| compound | symmetry | case | method | remark | result | lab value |
|---|---|---|---|---|---|---|
| orthorhombic bromine pentafluoride (BrF₅) | Cmc2₁ | - | HSE06+D3 | doubtful: two programs disagree under rev-vdW-DF2 | a 6.449 Å; lattice parameter b 7.339 Å | - |
| CrAl | Fd-3m | - | r²SCAN | - | a 6.039 Å; density ρ 4.763 g/cm³; mean nearest-neighbour (NN) spacing 2.615 Å | - |
| monoclinic Cr₁₀W | C2/m | ε_biax = -0.5% in the (010) plane | r²SCAN | - | a 9.006 Å; lattice parameter b 2.879 Å; lattice parameter c 10.30 Å; density ρ 9.073 g/cm³; mean nearest-neighbour (NN) spacing 2.447 Å; shortest W–X distance (X in the first shell) 2.519 Å | - |
| Cu2HgSnTe4 | I-42m | -2.4% uniaxial strain along [001] | r²SCAN | - | a 6.319 Å; lattice parameter c 12.07 Å; density ρ 6.593 g/cm³; mean nearest-neighbour (NN) spacing 2.641 Å; shortest Sn–X distance (X in the first shell) 2.804 Å; largest Sn–ligand distance in the first coordination shell 2.804 Å | unstrained Cu2HgSnTe4 (stannite, I-42m): a = 6.191, c = 12.263 Å (300 K); unstrained Cu2HgSnTe4 (tetragonal, I-42m): density 6.66 g/cm³ (directly measured, not X-ray) |
| orthorhombic AsBa₄Mg₄O₂P₃ | Amm2 | - | HSE06 | - | a 6.151 Å; lattice parameter b 6.151 Å; lattice parameter c 16.73 Å; density ρ 4.440 g/cm³; mean nearest-neighbour (NN) spacing 2.523 Å; shortest O–X distance (X in the first shell) 2.175 Å | - |
| hexagonal MoSeTe₃W | P-6m2 | - | r2SCAN+rVV10 | - | a 3.479 Å; lattice parameter c 27.97 Å; density ρ 8.402 g/cm³; mean nearest-neighbour (NN) spacing 2.678 Å | - |
| tetragonal Al₂SSe₂ | I4₁md | under 2 GPa pressure | HSE06 | - | a 6.864 Å; lattice parameter c 10.92 Å; density ρ 3.149 g/cm³; mean nearest-neighbour (NN) spacing 2.273 Å | - |
| trigonal Hf₂NbSe₂Te₄ | P3m1 | - | r2SCAN+D3(BJ) | - | a 3.786 Å; lattice parameter c 19.84 Å; density ρ 7.537 g/cm³; mean nearest-neighbour (NN) spacing 2.778 Å; shortest Hf–X distance (X in the first shell) 2.673 Å; largest Hf–ligand distance in the first coordination shell 2.847 Å | - |
| rhombohedral In₃Se₄ | R-3m | under 2 GPa pressure | r2SCAN+D3(BJ) | - | a 3.960 Å; lattice parameter c 37.25 Å; density ρ 6.501 g/cm³; mean nearest-neighbour (NN) spacing 2.706 Å; shortest In–X distance (X in the first shell) 2.632 Å; largest In–ligand distance in the first coordination shell 2.805 Å | In3Se4 (layered rhombohedral, R-3m) at ambient pressure: a = 3.964, c = 39.59 Å |
| ZrIr7 | Fm-3m | - | r²SCAN | - | a 7.807 Å; density ρ 20.05 g/cm³; mean nearest-neighbour (NN) spacing 2.760 Å; shortest Zr–X distance (X in the first shell) 2.760 Å; largest Zr–ligand distance in the first coordination shell 2.760 Å | - |
| tetragonal dinickel boride (Ni₂B) | I4/mcm | - | r²SCAN | - | a 4.929 Å; lattice parameter c 4.214 Å; density ρ 8.318 g/cm³; mean nearest-neighbour (NN) spacing 2.111 Å | a = 4.992, c = 4.247 Å, density 8.03 g/cm³ (X-ray) |
| α-manganese(III) oxide | Ia-3 | - | PBEsol | - | a 9.375 Å; density ρ 5.091 g/cm³; mean nearest-neighbour (NN) spacing 1.914 Å | a = 9.44 Å (D5_3 (bixbyite type), diffraction), density 4.89 g/cm³ (α, 298 K) |
| Cr3Pd | Pm-3n | - | r²SCAN | - | a 4.611 Å; density ρ 8.888 g/cm³; mean nearest-neighbour (NN) spacing 2.374 Å | - |
| C20H18 | C2 | +3.6% biaxial strain in the (001) plane | HSE06+D3 | - | a 12.39 Å; lattice parameter b 4.732 Å; lattice parameter c 12.88 Å; density ρ 1.228 g/cm³; mean nearest-neighbour (NN) spacing 1.116 Å; shortest C–X distance (X in the first shell) 1.083 Å | C20H18 (C2): a = 12.057, b = 4.742, c = 13.08 Å (single crystal, 130 K, single-crystal X-ray diffraction, on the paper's own axes) |
| Nb3Co8Pt | P3m1 | - | r²SCAN | - | a 4.755 Å; lattice parameter c 7.798 Å; density ρ 10.28 g/cm³; mean nearest-neighbour (NN) spacing 2.487 Å; shortest Pt–X distance (X in the first shell) 2.763 Å; largest Pt–ligand distance in the first coordination shell 2.889 Å | - |
| orthorhombic rhodium germanide | - | - | r²SCAN | - | a 5.658 Å; lattice parameter b 3.330 Å; lattice parameter c 6.422 Å; density ρ 9.636 g/cm³; mean nearest-neighbour (NN) spacing 2.475 Å; shortest Rh nearest-neighbor distance 2.475 Å | a = 5.704, b = 3.215, c = 6.504 Å (orthorhombic MnP-type, Pnma setting, single crystal X-ray diffraction, on the paper's own axes), density 9.7 g/cm³ (experimental, not X-ray) |